DFT results

KLuS2 (potassium lutetium sulfide) (P6_3/mmc) by GGA-PBEsol => calculated VBM–CBM gap 2.14 eV [observed: KLuS2 (R-3m): optical gap 4.03 eV (at room temperature, by photoluminescence excitation, on Eu-doped single-crystalline platelets)]
MgLa2TiO6 (R-3) by RS-DDH => calculated VBM–CBM gap 5.25 eV
Ba3Nb2SnO9 (P-3m1), biaxial ε∥ = -1%, (10-10) plane by PBEsol+DMFT => calculated VBM–CBM gap 0.00 eV
Pb3Mg3Se2Te4 (Cm) by HSE12s => calculated VBM–CBM gap 1.69 eV